compound; symmetry; system; experiment; method; remark; top zone-centre optical mode [cm-1]
Al2InP2N; Imm2, #44; -; -; GGA-PBEsol; without LO-TO splitting; 709
Ga2AuPt3Mg4; C2, #5; +3% (001) biaxial strain, out-of-plane dimension fixed; -; GGA-PBEsol; without LO-TO splitting; 262
ScHf2N; P63/mmc, #194; +1.2% strain applied along the [11-20] axis; -; GGA-PBEsol; without LO-TO splitting; 501
SrBaSe2O8; R-3, #148; -; -; MACE-MPA-0+D3(BJ) (machine-learned potential); without LO-TO splitting; 843
beta-TaNO; P21/c, #14; biaxially strained by +0.8% in the (010) plane; unstrained TaNO (P21/c): highest zone-centre phonon 835 cm⁻¹ (powder, Raman at ambient conditions); r²SCAN; without LO-TO splitting; 841
Zn5Au; P-62m, #189; -; -; HSE; without LO-TO splitting; 200
AuNi4Zr; F-43m, #216; -; -; r²SCAN; without LO-TO splitting; 365
CuK2Cl; Cmcm, #63; keeping the K2CuBr lattice; -; PET-MAD-S 1.6 (machine-learned potential); without LO-TO splitting; 223
SOI2; P21/m, #11; keeping the SOBr2 lattice; -; SevenNet-l3i5+D3(BJ) (machine-learned potential); without LO-TO splitting; 1104
Hf2PbBaO6; Imm2, #44; -; -; PET-OMAD-S (machine-learned potential); without LO-TO splitting; 797
BAl4PSb4; R3m, #160; -; -; MACE-MPA-0 (machine-learned potential); without LO-TO splitting; 455
TiP2O6F2; P-3, #147; -; -; HSE06+D3; without LO-TO splitting; 1170
Sb2O2Se; I4/mmm, #139; -; -; BEEF-vdW; without LO-TO splitting; 397
Mo2BaK2O8; R-3m, #166; +2% strain applied along the [1-100] axis; -; r²SCAN; without LO-TO splitting; 919
Ba2AgP; R-3m; -; -; PET-MAD-S 1.6 (machine-learned potential); without LO-TO splitting; 200
CdBa3N2O; P4/mmm, #123; keeping the Ba3CoN2O lattice; -; GGA-PBEsol; without LO-TO splitting; 635
PdPtTe3S; P3m1, #156; -; -; rVV10; without LO-TO splitting; 227
ordered PbGe0.75Sn0.25; R3m, #160; -; -; rev-vdW-DF2; without LO-TO splitting; 211
CaGeO3 perovskite; Pnma; +0.5% uniaxial strain along [001]; -; r²SCAN+D3(BJ); without LO-TO splitting; 805
Ga6P2As3Sb; P-4m2, #115; -; -; LDA; without LO-TO splitting; 361
Sc3Ru2Pt; Cmmm; -; -; GGA-PBEsol; without LO-TO splitting; 281
Y3MgO; Pmmm, #47; -; -; GGA-PBEsol; without LO-TO splitting; 372
WTaAl10; P312; -; -; GGA-PBEsol; without LO-TO splitting; 396
CoCs2S2F; P-3m1, #164; -; -; HSE; without LO-TO splitting; 356
Ga2Mn2YC; P4/mmm, #123; -3% strain applied along the [100] axis; -; r²SCAN; without LO-TO splitting; 614
NaInRuH6; P312; -; -; MACE-MPA-0 (machine-learned potential); without LO-TO splitting; 1932
fluorite-type Ga2Pt; Fm-3m, #225; +1% strain applied along the [001] axis; -; GGA-PBEsol; without LO-TO splitting; 172
8H-SiC; P63mc, #186; P = 2 GPa; SiC (3C (zinc blende), F-43m) at ambient pressure: highest zone-centre phonon 797.5 cm⁻¹ (292 K, FTIR reflectance); r²SCAN+D4; without LO-TO splitting; 980
AlTi2C; R-3m, #166; biaxially strained by -0.5% in the (11-20) plane; -; r²SCAN; without LO-TO splitting; 659
ZnCdMgO3; Cm, #8; -; -; GGA-PBEsol; without LO-TO splitting; 532
SnPb2Se2Te; P-3m1, #164; -; -; rev-vdW-DF2; without LO-TO splitting; 137
Ge3Pb2C3; Fmm2, #42; -; -; MACE-MPA-0 (machine-learned potential); without LO-TO splitting; 487